DFT results

## MnCo8 (I4/mmm)
r2SCAN results
maximum on-site magnetic moment: 3.47 μB
saturation magnetization: 2.09 T
Fermi-level spin polarization magnitude: 52 %
energy gain of the FM state over the most stable alternative spin configuration: 89 meV per magnetic atom

## Ru2VO7 (No. 13)
r²SCAN+rVV10 results
maximum on-site magnetic moment: 0.90 μB
saturation magnetization: 0.00 T

## VI3 (No. 84)
r²SCAN+U+rVV10 results
remark: the magnetic order is undecided
maximum on-site magnetic moment: 2.01 μB
saturation magnetization: 0.16 T
energy gain of the FM state over the most stable alternative spin configuration: 1 meV per magnetic atom
expt.: VI3 (R-3): saturation moment per atom 0.3 μB (magnetization)

## NaNiVF7 (No. 74)
r²SCAN+U results
maximum on-site magnetic moment: 1.74 μB
saturation magnetization: 0.08 T
energy gain of the FM state over the most stable alternative spin configuration: -9.5 meV per magnetic atom

## Sr8Ti5Re3O24 (No. 2)
r²SCAN+U results
maximum on-site magnetic moment: 1.19 μB
saturation magnetization: 0.00 T
energy gain of the FM state over the most stable alternative spin configuration: -138 meV per magnetic atom

## V2ZnSi3 (No. 123)
r2SCAN results
maximum on-site magnetic moment: 0.74 μB
saturation magnetization: 0.00 T
Fermi-level spin polarization magnitude: 0.00 %
energy gain of the FM state over the most stable alternative spin configuration: -21 meV per magnetic atom

## Ni2HfO4 (No. 129)
r²SCAN+U results
maximum on-site magnetic moment: 1.66 μB
saturation magnetization: 0.00 T
energy gain of the FM state over the most stable alternative spin configuration: -71 meV per magnetic atom

## Mn2HTeBr (No. 5)
r²SCAN+rVV10 results
maximum on-site magnetic moment: 3.54 μB
saturation magnetization: 0.00 T
energy gain of the FM state over the most stable alternative spin configuration: -99 meV per magnetic atom